First-principles data

InPdY$_2$Si$_4$ [P4/mmm, No. 123] was studied in DFT (PBEsol), where its mean atomic volume equals 18.1 A^3/atom. BaCa$_3$O [Pm-3m, No. 221] was studied in revPBE+D3(BJ), where its formation energy per atom equals -0.84 eV per atom. BAlNAs [Pmc2$_1$, No. 26] was studied in DFT (PBEsol), where its lowest zone-centre optic mode frequency (negative when imaginary) equals 93.44 1/cm. ordered W$_{0.5}$Mo$_{0.5}$Si$_2$ [P4/mmm, No. 123] was studied in DFT (PBE), where its mean atomic volume equals 13.7 A^3/atom. When Mg0.2Zn0.8O (alloy, wurtzite, P63mc) is measured, the optical gap is 3.75 eV (film, 300 K, nominal composition, Mg fraction 0.1725 by EDX, Tauc plot of absorption). ordered Mg$_{0.2}$Zn$_{0.8}$O [C2/m, No. 12] (+2.25% [001] uniaxial strain, lateral dimensions fixed) was studied in r2SCAN+D4, where its calculated energy gap equals 1.99 eV. Zn$_3$Hg$_3$TeS$_2$Se$_3$ [P31m, No. 157] was studied in DFT-LDA, where its calculated energy gap equals 0.22 eV. Within DFT (PBE), ordered Hf$_{0.5}$Zr$_{0.5}$O$_2$ [I-4m2, No. 119] is found to have an a-axis length of 4.018 Å, a cell length c of 10.68 Å, a mass density of 6.428 g/cm³ and a mean nearest-neighbour distance of 2.075 Å. Within DFT (PBEsol), Co$_5$Ir [Amm2, No. 38] is found to have a D(E) averaged from about 0.2 eV below to about 0.2 eV above E$_F$ of 1.103 states/eV per atom, a spin polarization P close to the Fermi level of -24.10 % and a max. atomic spin moment m$_s$ of 1.822 Bohr magnetons. As measured, Al0.5In0.5N (alloy, wurtzite, P63mc) has an optical gap of 2.56 eV (film, sputtered on sapphire, degenerate n-type 10^20-10^21 cm-3, Burstein-Moss shifted). AlInN2 [Pm] was studied in MS2, where its calculated minimum direct band gap equals 2.020 eV. SnSi$_5$C$_6$ [P3m1, No. 156] (-3% [1-100] uniaxial strain, lateral dimensions fixed) was studied in GFN1-xTB (tight binding), where its reciprocal of the direction-averaged inverse hole effective mass equals 1.139 m_e, its strain energy equals 13.47 meV atom⁻¹ and its axial stress under uniaxial loading (tensile positive) equals -12.67 GPa. Within DFT-LDA, Fe2CoMn [P4/mmm] is found to have a magnetization M of 1.69 μB per atom. Within optB88-vdW, Sn2Ge3Si3 [Cm] is found to have a D(E) averaged from about 0.2 eV below to about 0.2 eV above E$_F$ of 0.039 states/eV per atom. Sr2ZrSnO6 [P4/mmm] (at 4 GPa) was studied in rigid-ion Morse (force field), where its mean atomic volume equals 13.6 A^3/atom. Within DFT (PBEsol), NiCo$_3$Si$_8$ [Pm-3m, No. 221] (at 16 gigapascals) is found to have a D(E) averaged from about 0.4 eV below to about 0.4 eV above E$_F$ of 0.269 states/eV per atom. Within DFT (PBE), Al$_2$YLaO$_6$ [P4/mmm, No. 123] ([110], [001] shear strain component = +2.25%) is found to have a mean nearest-neighbour distance of 2.033 Å. Within DFT (r2SCAN), Ga$_2$YLaO$_6$ [P4/mmm, No. 123] is found to have a bulk modulus K of 204 GPa. Within PET-OMat-S (machine-learned potential), PbCuNi$_2$ [P3m1, No. 156] is found to have a mean atomic volume of 14.2 A^3/atom. Within PET-OMat-S (machine-learned potential), Nb$_4$Ti$_4$C$_5$ [Cm, No. 8] (biaxially strained by +3.6% in the (001) plane) is found to have a mean atomic volume of 13.6 A^3/atom. In experiments on InAs (F-43m), the volume is 27.79 Å³/atom (diffraction). Within DFT (r2SCAN), wurtzite indium arsenide [P6$_3$mc, No. 186] is found to have a mean atomic volume of 28.5 A^3/atom. ordered In$_{0.8}$Al$_{0.2}$As [R3m, No. 160] was studied in LAK, where its mean atomic volume equals 28.6 A^3/atom. BiPSeTe$_2$ [R3m, No. 160] was studied in PET-MAD-S 1.6+D3(BJ) (machine-learned potential), where its mean atomic volume equals 28.1 A^3/atom. Within PBE+U, Ni$_2$AgLiF$_6$ [Cmcm, No. 63] is found to have a mean atomic volume of 11.6 A^3/atom. Within PET-OMAD-S (machine-learned potential), ordered GaP$_{0.5}$As$_{0.5}$ [P3m1, No. 156] is found to have a mean atomic volume of 21.4 A^3/atom. Within DFT (r2SCAN), a nanosheet of ordered W$_{0.5}$Mo$_{0.5}$STe (biaxially strained in plane by +1.2%) is found to have an electron effective mass of 0.42 m_e. Within SevenNet-0+D3(BJ) (machine-learned potential), ordered GaTe$_{0.375}$Se$_{0.375}$S$_{0.25}$ [Cm, No. 8] (uniaxially strained by +4.5% along [010]) is found to have a strain energy of 8.114 meV atom⁻¹ and an axial stress under uniaxial loading (tensile positive) of 2.149 GPa. Within DFT (PBE), NiPdPt$_2$Co$_2$ [C2/m, No. 12] (biaxially strained by +1% in the (001) plane) is found to have a magnetization M of 0.93 μB per atom. Pb3GeSn2 [Imm2] was studied in PBE+D3(BJ), where its mean atomic volume equals 36.8 A^3/atom. RuFeSe4 [P2/m] was studied in DFT-LDA, where its mass density equals 7.883 g/cm³, its mean nearest-neighbour distance equals 2.344 Å, its a-axis length equals 4.767 Å, its b-axis lattice constant equals 3.615 Å, its cell length c equals 5.779 Å and its interaxial angle β in the conventional cell equals 90.07 degrees. Experimentally, unstrained Na2S (Fm-3m) has a volume of 23.39 Å³/atom (diffraction). antifluorite sodium sulfide [Fm-3m, No. 225] (biaxially strained by -1.6% in the (001) plane) was studied in PET-OMat-S (machine-learned potential), where its mean atomic volume equals 23.1 A^3/atom. When BiKO2 (C2/c) is measured, the volume is 18.92 Å³/atom (diffraction). Within DFT (PBE), BiKO$_2$ [C2/c, No. 15] is found to have a mean atomic volume of 20.3 A^3/atom. Experiment gives Ga2S3 (Cc) at ambient pressure a volume of 21.34 Å³/atom (294 K, diffraction). gallium(III) sulfide (Ga$_2$S$_3$) [Imm2, No. 44] (at 4 gigapascals) was studied in WC, where its mean atomic volume equals 19.6 A^3/atom. In8P3As5 [Pm] (Pm order with 42% unlike pairs) was studied in DFT (r2SCAN), where its total energy minus that of the Amm2 configuration in which 42% of pairs are unlike equals 0.066 meV atom⁻¹.